Calculated properties

In2Al3P2As3 (space group R3m) / PBE / formation energy per atom -0.38 eV/atom
Mn3Co3AsSb2 (space group P-62m) / MACE-MPA-0 (machine-learned potential) / formation energy per atom -0.08 eV/atom
MgGeAs2 (space group I-42d) / LDA / formation energy per atom -0.24 eV/atom
K2PdBr4 (space group P4/mmm) / LDA (remark: doubtful: it includes the strain energy of another functional's geometry) / formation energy per atom -1.41 eV/atom; vs measured: formation enthalpy = -938.1 kJ/mol (298 K)
ordered Cd0.5Zn0.5O (space group P3m1) / PBE / formation energy per atom -1.18 eV/atom
ordered SnS0.5Se0.5 (space group Amm2), 2D form, 1 monolayer / rev-vdW-DF2 / formation energy per atom -0.38 eV/atom
ZrWN2 (space group P-6) / PBEsol / formation energy per atom -1.08 eV/atom
CoCuSi2 (space group Pmn2_1) / PBEsol (remark: doubtful: it includes the strain energy of another functional's geometry) / formation energy per atom -0.28 eV/atom
Ni3GeSi2 (space group Pmmn) / PW91 (remark: doubtful: it includes the strain energy of another functional's geometry) / formation energy per atom -0.34 eV/atom
Ta3CN2 (space group Imm2) / r2SCAN (remark: doubtful: it includes the strain energy of another functional's geometry) / formation energy per atom -1.04 eV/atom
ordered PtGe0.5Si0.5 (space group P2_1/m) / optB88-vdW / formation energy per atom -0.48 eV/atom
NbAs2 (space group I4/mmm) / PBEsol / formation energy per atom -0.47 eV/atom
Pt10In2AsP (space group Pmmm) / PBEsol / formation energy per atom -0.40 eV/atom
MoTe2 (space group P21/m) / LDA (remark: doubtful: it includes the strain energy of another functional's geometry) / formation energy per atom -0.23 eV/atom; vs measured: formation enthalpy = -84 kJ/mol, or -0.2902 eV/atom (powder, 298.15 K, quoted from O'Hare and Hope)
ordered Cd0.25Zn0.75O (space group Pm) / revPBE+D3(BJ) / formation energy per atom -1.20 eV/atom
MgZn3Si4N8 (space group P1) / PBEsol / formation energy per atom -1.03 eV/atom